{"formula": "Bi3Mg4Rb", "sg": "P4/mmm, no. 123", "xc": "PET-OMAD-S+D3(BJ) (machine-learned potential)", "stiffness matrix element C44 [GPa]": 11.31, "Hill-averaged Poisson ratio": 0.269, "isotropic aggregate V_P [km s⁻¹]": 2.934, "speed of sound (shear waves, polycrystal) [km s⁻¹]": 1.650, "θ_D^el [K]": 176.5}
{"formula": "YCr2Si2", "sg": "I4/mmm", "case": "-2% biaxial strain in the (001) plane", "xc": "PBEsol+DMFT", "calculated band gap [eV]": 0.00}
{"formula": "HgCu2GeSe2Te2", "sg": "C2, no. 5", "xc": "DFT-PBEsol", "cell volume per atom [Å³/atom]": 25.3}
{"formula": "PbZn3SSe3", "sg": "Pmm2", "case": "+1.5% uniaxial strain along [010]", "xc": "DFT-HSE06", "effective mass of electrons [mₑ]": 0.28}
{"formula": "PtK2Br6", "sg": "P4/mnc, no. 128", "xc": "DFT-PBEsol", "static k value": 8.8}
{"formula": "ScBr2I", "sg": "C2/m, no. 12", "case": "-1.2% (001) biaxial strain", "xc": "rev-vdW-DF2", "effective mass of electrons [mₑ]": 1.11}
{"formula": "Ag6SeO6", "sg": "R-3, no. 148", "case": "-2% (11-20) biaxial strain", "xc": "DFT-HSE06", "calculated band gap [eV]": 0.93}
{"formula": "Ba3In2O6", "sg": "I4/mmm", "xc": "DFT-PBEsol", "effective mass of electrons [mₑ]": 0.31}
{"formula": "Mn3AuN", "sg": "P-4m2", "case": "+3% biaxial strain in the (110) plane", "xc": "DFT-r2SCAN", "total magnetic moment per atom [Bohr magnetons per atom]": 0.00}
{"formula": "MgMnNb6", "sg": "Pm-3, no. 200", "xc": "r²SCAN+SOC", "calculated band gap [eV]": 0.00}
{"formula": "Ta2TiGe6", "sg": "C222, no. 21", "case": "uniaxially strained by +0.8% along [001]", "xc": "DFT-PBEsol", "cell volume per atom [Å³/atom]": 15.7}
{"formula": "Y4Rh3Pt", "sg": "P4/mmm", "case": "+3% biaxial strain in the (110) plane, other dimensions held", "xc": "DFT-r2SCAN", "nearest-neighbor distance averaged over all atoms [Å]": 3.031, "shortest Y nearest-neighbour distance [Å]": 3.028, "longest Y bond length in the first coordination shell [Å]": 3.040}
{"formula": "B2Sb3N4P", "sg": "I-4m2, no. 119", "xc": "DFT-r2SCAN", "cell volume per atom [Å³/atom]": 13.7}
{"formula": "AlFe4U", "sg": "F-43m, no. 216", "xc": "DFT-r2SCAN", "remark": "doubtful", "cell volume per atom [Å³/atom]": 14.6}
{"formula": "Nb2CrCN2", "sg": "I4/mmm, no. 139", "xc": "DFT-PBEsol", "stiffness matrix element C13 [GPa]": 129.9, "stiffness matrix element C33 [GPa]": 359.0, "stiffness matrix element C44 [GPa]": 95.47, "maximum spin magnetic moment on a single atom [μB]": 1.710, "Hill-averaged Poisson ratio": 0.279, "isotropic aggregate V_P [km s⁻¹]": 7.711}
{"formula": "HfIr5Al4", "sg": "P4/mmm", "case": "+1.5% uniaxial strain along [001]", "xc": "BLYP", "density of states N(E) averaged over approximately E_F ± 0.2 eV [states/eV per atom]": 0.222}
{"formula": "HfWN2", "sg": "P-6", "case": "+1.6% biaxial strain in the (10-10) plane, other dimensions held", "xc": "DFT-HSE06", "calculated band gap [eV]": 0.00}
{"formula": "hexagonal WC", "xc": "DFT (LDA)", "cell volume per atom [Å³/atom]": 10.2, "observed": "volume = 10.38 Å³/atom (300 K, diffraction)"}
{"formula": "NbMn2CuO6", "sg": "R3, no. 146", "xc": "HSE12", "speed of sound (shear waves, polycrystal) [km s⁻¹]": 2.929, "θ_D^el [K]": 439.9}
{"formula": "In2O2Te", "sg": "I4/mmm, no. 139", "xc": "DFT-HSE06", "calculated band gap [eV]": 0.00}
{"formula": "Pb4Cd2TeSSe4", "sg": "C2", "case": "+1.6% biaxial strain in the (100) plane", "xc": "DFT-HSE06", "longest Se bond length in the first coordination shell [Å]": 3.249}
{"formula": "GeIrSi", "sg": "Pnma, no. 62", "xc": "DFT-r2SCAN", "heat of formation [eV per atom]": -0.26}
{"formula": "Au4Cu3In", "sg": "I4/mmm", "xc": "DFT-PBEsol", "density of states N(E) averaged over approximately E_F ± 0.2 eV [states/eV per atom]": 0.349}
{"formula": "Ga3Pd2", "sg": "P6_3/mmc, no. 194", "xc": "DFT-PBEsol", "remark": "without LO-TO splitting", "maximum zone-center phonon frequency (no LO-TO splitting) [cm⁻¹]": 201}
{"formula": "Li2SrCrO4", "sg": "I-42m", "xc": "r²SCAN+SOC", "total magnetic moment per atom [Bohr magnetons per atom]": 0.25}
{"formula": "CdMgO2", "sg": "P4/nmm, no. 129", "xc": "DFT-PBEsol", "lowest ω_opt(Γ) (< 0 if imaginary) [cm⁻¹]": 80.13}
{"formula": "Pt3Pd2Co3", "sg": "P3m1, no. 156", "xc": "DFT-r2SCAN", "density of states N(E) averaged over approximately E_F ± 0.2 eV [states/eV per atom]": 0.904, "degree of spin polarisation around E_F [%]": -62.99, "maximum spin magnetic moment on a single atom [μB]": 2.164}
{"formula": "FeMn", "sg": "Cmmm, no. 65", "xc": "MS-B86bl", "remark": "doubtful", "total magnetic moment per atom [Bohr magnetons per atom]": 0.01}
{"formula": "MgBaPH", "sg": "P4/nmm, no. 129", "xc": "DFT-r2SCAN", "effective mass of electrons [mₑ]": 0.64}
{"formula": "CdZnNi8Mg6", "sg": "Cmmm, no. 65", "xc": "MACE-MPA-0 (machine-learned potential)", "remark": "doubtful: it relaxed to a cell whose proportions differ from the given one's by over 8%", "bulk modulus B [GPa]": 92}
{"formula": "PtCo2", "sg": "P-3m1, no. 164", "xc": "DFT (LDA)", "total magnetic moment per atom [Bohr magnetons per atom]": 1.20}
{"formula": "Ga5Ir2", "sg": "C2/c, no. 15", "case": "uniaxially strained by -3% along [010]", "xc": "vdW-DF-cx", "density of states N(E) averaged over approximately E_F ± 0.4 eV [states/eV per atom]": 0.185}